{"compound": "TlGaSb2", "space_group": "P-4m2", "method": "vdW-DF-cx", "volume [Å³ per atom]": 33.6}
{"compound": "Bi2SeTe2", "space_group": "#160", "method": "PBE+D3(BJ)", "volume [Å³ per atom]": 31.6}
{"compound": "YAgSTe", "space_group": "Pmm2", "method": "SCAN", "volume [Å³ per atom]": 25.6}
{"compound": "Cd2CaSb2", "space_group": "#164", "method": "PBEsol+D3(BJ)", "volume [Å³ per atom]": 26.4, "measured": "volume = 28.44 Å³/atom (diffraction)"}
{"compound": "antifluorite rubidium selenide", "space_group": "#225", "system": "(110) in-plane biaxial strain of +1.6%", "method": "r2SCAN+D3(BJ)-ATM", "volume [Å³ per atom]": 43.3, "measured": "unstrained Rb2Se (Fm-3m): volume = 42.97 Å³/atom (diffraction)"}
{"compound": "lanthanum tantalate", "space_group": "#13", "method": "WC", "volume [Å³ per atom]": 13.6, "measured": "LaTaO4 (Cmc21): volume = 13.70 Å³/atom (diffraction)"}
{"compound": "AgO", "space_group": "I41/a", "method": "PET-OMAD-S+D3(BJ) (machine-learned potential)", "volume [Å³ per atom]": 12.7, "measured": "volume = 13.31 Å³/atom (diffraction)"}
{"compound": "AlGaMn4B4", "space_group": "#65", "system": "(010) in-plane biaxial strain of -1%", "method": "DFT (PBEsol)", "volume [Å³ per atom]": 8.9}
{"compound": "Fe4Mn", "space_group": "#139", "method": "DFT (PBE)", "remark": "doubtful", "volume [Å³ per atom]": 11.3}
{"compound": "AlGa2InP4", "space_group": "#8", "method": "GFN1-xTB (tight binding)", "volume [Å³ per atom]": 22.9}
{"compound": "praseodymium nitride", "space_group": "#225", "system": "(001) in-plane biaxial strain of -0.5%", "method": "r2SCAN meta-GGA", "volume [Å³ per atom]": 16.2, "measured": "unstrained PrN (Fm-3m): volume = 17.12 Å³/atom (diffraction)"}
{"compound": "V3NbTa2N6", "space_group": "#174", "system": "(0001) in-plane biaxial strain of +1%", "method": "DFT (PBEsol)", "volume [Å³ per atom]": 10.5}
{"compound": "Co12Hf2P7", "space_group": "#174", "method": "DFT (PBEsol)", "volume [Å³ per atom]": 11.1}
{"compound": "AlGa6P2As5", "space_group": "#8", "system": "-1% [100] uniaxial strain", "method": "GFN1-xTB (tight binding)", "volume [Å³ per atom]": 23.2}
{"compound": "MnNbB4", "space_group": "#47", "system": "+3% [010] uniaxial strain", "method": "DFT (PBEsol)", "volume [Å³ per atom]": 8.5}
{"compound": "B6N5P", "space_group": "#8", "system": "(001) in-plane biaxial strain of -2.4%", "method": "GFN1-xTB (tight binding)", "volume [Å³ per atom]": 6.6}
{"compound": "Hg3CdMg2O6", "space_group": "#146", "method": "DFT (PBEsol)", "volume [Å³ per atom]": 15.1}
{"compound": "Al2NiRu", "space_group": "#123", "system": "(001) in-plane biaxial strain of +3%", "method": "r2SCAN meta-GGA", "volume [Å³ per atom]": 13.1}
{"compound": "Pt3CoSi8", "space_group": "#47", "method": "MACE-MPA-0 (machine-learned potential)", "volume [Å³ per atom]": 15.5}
{"compound": "ordered W0.75Mo0.25Se2", "space_group": "#187", "system": "(0001) in-plane biaxial strain of -3%", "method": "PBE+D3(BJ)", "volume [Å³ per atom]": 18.9}
{"compound": "PbSi4Ge5", "space_group": "#119", "method": "GFN1-xTB (tight binding)", "volume [Å³ per atom]": 24.7}
{"compound": "AlZnSc2", "space_group": "#123", "method": "SevenNet-l3i5 (machine-learned potential)", "volume [Å³ per atom]": 18.9}
{"compound": "Hf2Si3C4Ge", "space_group": "#160", "system": "(0001) in-plane biaxial strain of -1.5%", "method": "rev-vdW-DF2", "volume [Å³ per atom]": 13.4}
{"compound": "BiNbLi2O6", "space_group": "#148", "method": "MACE-MPA-0 (machine-learned potential)", "volume [Å³ per atom]": 11.9}
{"compound": "CdAg2SiSe4", "space_group": "#5", "method": "DFT (PBEsol)", "volume [Å³ per atom]": 25.0}
{"compound": "SnMgO2", "space_group": "P4mm", "method": "PBE+D3(BJ)", "volume [Å³ per atom]": 17.0}
{"compound": "ordered Si0.125Ge0.875", "space_group": "#215", "method": "SevenNet-l3i5 (machine-learned potential)", "volume [Å³ per atom]": 23.3}
{"compound": "GaAl3As4", "space_group": "Amm2", "system": "+2.4% biaxial strain in the (100) plane", "method": "PET-MAD-S 1.6 (machine-learned potential)", "volume [Å³ per atom]": 23.7}
{"compound": "Co8Ta3Ti", "space_group": "#156", "system": "-1.5% [0001] uniaxial strain", "method": "MACE-MPA-0 (machine-learned potential)", "volume [Å³ per atom]": 12.6}
{"compound": "Mg2ZrTiO6", "space_group": "I4/m", "method": "DFT (PBEsol)", "volume [Å³ per atom]": 11.3}
{"compound": "In2Pb3O5F2", "space_group": "#139", "method": "SevenNet-l3i5 (machine-learned potential)", "volume [Å³ per atom]": 16.5}
{"compound": "Cs3RbBrICl2", "space_group": "#123", "method": "DFT (PBEsol)", "volume [Å³ per atom]": 45.5}